ThIBr [No. 194] by r2SCAN, for the best-conducting or the mean polarisation → energy of the first plasmon for the polarisation of highest conductivity or averaged over polarisations 1.81 eV
SbAsOS2 [P21/c] by r2SCAN, averaged at 300 K → ⟨m_h*⟩ 1.10 m_e
MoCs₂O₂F₄ [No. 8] by r2SCAN meta-GGA → theoretical density 4.57 g/cm³, E_hull (compound itself excluded from the hull) -68 meV per atom, cohesive energy per atom 4.61 eV per atom
FeP4 [C2/c] by r2SCAN meta-GGA → electronic contribution to the dielectric constant 16.07, minimum optical vibrational frequency 169 cm⁻¹, highest zone-centre phonon wavenumber with the longitudinal-optical (LO) correction 573 cm⁻¹, maximum refractive index n over all polarization directions 4.23, mean Born effective charge Z* of iron -4.61 e
FeB (iron monoboride) [No. 187] by r2SCAN meta-GGA → formation energy 0.06 eV per atom [observed: FeB (Pnma): formation enthalpy -0.363 eV/atom (approximate value)]
PtK₂As₂S₆ [No. 147] by r2SCAN meta-GGA → theoretical density 3.86 g/cm³, E_hull (compound itself excluded from the hull) 21 meV per atom, cohesive energy per atom 3.48 eV per atom
TiPdGe [F-43m] by r2SCAN+rVV10 → net magnetization 0.00 μB/atom
Au₂Th [No. 191] by phonons alone in r2SCAN, at 300 K → r2SCAN electron mean free path at 300 K 8.2 nm
NaAlSiO4 [P21] by r2SCAN+rVV10 → V/N 13.7 A^3/atom [observed: NaAlSiO4 (P32): volume 13.44 Å³/atom (300 K, diffraction)]
NaInO₂ (sodium indate) [No. 166] by HSE06 hybrid DFT → computed minimum vertical gap between the valence and conduction bands 3.68 eV, theoretical density 5.69 g/cm³, E_hull (compound itself excluded from the hull) -155 meV per atom [observed: band gap 3.9 eV (powder)]
γ-palladium(II) chloride by r2SCAN+rVV10 → computed band gap 0.77 eV
Sr3Al2As4 [C2/c], temperature: 300, grain: 50 by r2SCAN+rVV10 → r2SCAN Boltzmann-transport lattice thermal conductivity κ_l along the best-conducting direction at 300 K 2.20 W/(m K), directionally averaged lattice thermal conductivity κ_l at 300 K for a monoisotopic composition (Peierls–Boltzmann equation, r2SCAN) 1.99 W/(m K), Γ_4ph/Γ_total of heat-carrying phonons at 300 K (r2SCAN, BTE) 9 %, phonon mean-free-path at a normalised accumulated thermal conductivity of 0.5 at 300 K (Peierls–Boltzmann equation, r²SCAN) 34.8 nm, lattice thermal conductivity relative to bulk for a grain size of 50 nm at 300 K (dispersion-corrected r2SCAN) 61 %